DFT results

formula, space group, method, remark, computed bandgap energy [eV], experiment
Ga1 N1, -, DD-RSH-CAM with spin-orbit coupling, -, 3.62, band gap 3.4 eV (2H)
wurtzite ZnTe, P63mc, G0W0 with spin-orbit coupling, -, 2.34, "ZnTe (P63mc): band gap 2.3 eV (nanostructure, micro-photoluminescence of single nanowires at room temperature)"
Sr3Nb2O7, Cmcm, HSE06, -, 0.00, -
As1 Ga3 In28 O48, No. 2, HSEsol, -, 1.43, -
Hf7 Ir1 O48 Ti16, No. 1, HSE06, -, 1.91, -
Rh3SnBi2, Cmcm, r2SCAN, -, 0.00, -
Bi3 In1 O16 Ta4, No. 1, HSE06, -, 4.17, -
Ba3 O9 Sm2 W1, No. 164, r2SCAN, 4f levels left out, 2.97, -
rock salt SrO, No. 225, DD-r²SCANH with spin-orbit coupling, -, 6.11, band gap 6.0 eV
ferroelectric orthorhombic ZrO2, -, HSE06, -, 5.52, ZrO2 (phase not stated): band gap 5.8 eV (indirect)
In2AlN3, Cmc21, DD-RSH-CAM with spin-orbit coupling, -, 2.36, -
Cu4 P10 Sn1, No. 160, HSE06, -, 0.96, -
Zr5Ti7O24, Pc, HSE06, -, 4.82, -
Mn1 Ni1 O4 Si1, No. 62, HSE06, -, 4.23, -
LiGdCuTe4, P4/nmm, HSE06, -, 0.00, -
La2 N1 Sb1, No. 129, HSE06, without spin-orbit coupling, 0.13, -
S2 Sc1, No. 12, HSE06, -, 2.39, -
F48 Ge7 Pb8 Ru1, No. 2, PBE0, -, 3.43, -
Br5 La4 Se1, No. 12, r2SCAN, -, 0.00, -
Ag2HgSiS4, I-42m, HSE06, -, 1.53, -
As2 In2 Sr1, No. 194, HSE06, -, 0.26, -
InSb3Te6, R3m, HSE06+D3, -, 0.00, -
triclinic FeVO4, P-1, r²SCAN+U, -, 2.59, band gap 2.1 eV (phase I)
C1 Se48 Si23, No. 5, HSE06, -, 2.31, -